Simulation summary

Formula & Space group & Case & Functional & Remark & Result & lab value \\
\hline
HgMgS$_2$ (mercury magnesium sulfide) & P3m1 & - & DFT (PBEsol) & - & V/N 24.0 Å³/atom & - \\
intermetallic PdAuSn$_2$ & P-3m1 & (11-20) slab, 6.4 Å slab & DFT (PBEsol) & - & DOS within ~0.2 eV of E$_F$ 0.515 states/eV per atom & - \\
Ga$_4$AlSb$_5$ (gallium aluminum antimonide) & Imm2 & - & DFT (PBEsol) & - & lowest optical-branch frequency at the BZ center (negative for an imaginary mode) 44.29 cm-1 & - \\
C11b PdZr$_2$ & - & (100) slab, 5.0 Å slab & DFT (PBEsol) & doubtful: the cell's symmetry or starting geometry may have kept it from a lower structure & mean nearest-neighbour distance 2.809 Å; geometric slab thickness excluding atomic radii 3.226 Å; shortest interatomic distance 2.773 Å & - \\
MoCo$_2$B$_4$ (molybdenum cobalt boride) & Immm & (001) slab, 12.4 Å slab & DFT (PBE) & - & mean nearest-neighbour distance 1.936 Å; geometric slab thickness excluding atomic radii 10.67 Å; shortest interatomic distance 1.788 Å & - \\
Ag$_2$AlGaTe$_4$ (silver aluminum gallium telluride) & I-4 & Si substitutional on Al (SiAl), substituted fraction x = 1/4 & PET-OMat-S+D3(BJ) (machine-learned potential) & - & energy of substitution 1.62 eV & - \\
rock-salt BrTl & - & (001) slab, 16.9 Å slab & PBE+rVV10L & - & calculated minimum vertical band gap 2.383 eV & bulk BrTl (Pm-3m): smallest direct gap = 3.05 eV (optical) \\
In$_2$PSb & Pmn2$_1$ & - & PET-OMat-S+D3(BJ) (machine-learned potential) & - & incompressibility 50 GPa & - \\
SSeSn$_2$ & Pmn2$_1$ & (100) slab, 6.2 Å slab & DFT (PBEsol) & - & calculated minimum vertical band gap 0.917 eV & - \\
FeB-type YPt & Pnma & (010) surface, 6.7 Å film & r2SCAN+rVV10 & doubtful: it includes the strain energy of another functional's geometry & surface energy per unit area 1.66 J m-2 & - \\
CN$_3$Ta$_2$W$_2$ & Imm2 & (100) slab, 4.4 Å slab & r2SCAN meta-GGA & - & E$_{vac}$ − E$_F$ 4.29 eV & - \\
ferroelectric LiNbO3 & R3c & - & DFT-LDA & - & calculated energy gap 3.46 eV & optical gap = 3.81 eV (optical absorption) \\
6H-SZn & - & (10-10) slab, 4.4 Å slab & DFT (PBE) & - & electron affinity (EA) 4.22 eV & SZn (zincblende, F-43m): electron affinity = 3.9 eV \\
orthorhombic MgN$_2$Si & - & (010) slab, 16.2 Å slab & DFT (PBE) & doubtful: it includes the strain energy of another functional's geometry & surface energy per unit area 2.04 J m-2 & - \\
LaCo4Ni & Cmmm & - & DFT (PBEsol) & - & formation energy per atom -0.05 eV per atom & - \\
Bi$_2$SSb$_2$SeTe$_4$ & Cm & sheet, 3 layers thick & PBE+D3(BJ) & doubtful & electron affinity (EA) 5.54 eV & - \\
RuB2 & Pmmn & (100) surface, 5.7 Å film & r2SCAN meta-GGA & - & mean nearest-neighbour distance 1.852 Å; geometric slab thickness excluding atomic radii 4.125 Å; shortest interatomic distance 1.702 Å & - \\
SrPtSi (strontium platinum silicide) & P2$_1$3 & (001) slab, 9.8 Å slab & DFT (PBE) & - & E$_{vac}$ − E$_F$ 3.34 eV & - \\
Al4AsP2Sb & Pmm2 & - & DFT (PBE) & doubtful & relative permittivity ε$_r$ (electronic contribution, averaged over directions) 9.645 & - \\
Ge$_5$S$_3$Se$_5$Sn$_3$ & Pm & sheet, 2 layers thick & rev-vdW-DF2 & - & CBM effective mass 0.25 mₑ & - \\
Sb2SSeI2 & Pmc21 & sheet, 2 layers & MACE-MPA-0+D3(BJ) (machine-learned potential) & - & cleaving energy 0.48 J m-2 & - \\
Na$_2$Be$_3$S$_4$ (sodium beryllium sulfide) & P-6m2 & neutral Na-site vacancy (VNa) (12-fold site), 27-atom host supercell, chemical potentials taken from the elemental phases & PBEsol+D3(BJ) & doubtful: it includes the strain energy of another functional's geometry & E$_f$ 3.34 eV & - \\
Zr$_3$Cu$_4$Si$_2$ (zirconium copper silicide) & P-62m & - & DFT (PBE) & - & DOS within ~0.4 eV of E$_F$ 0.393 states/eV per atom & - \\
IrPdSi2 & Pmn21 & (100) surface, 5.2 Å film & r2SCAN meta-GGA & - & E$_{vac}$ − E$_F$ 4.85 eV & - \\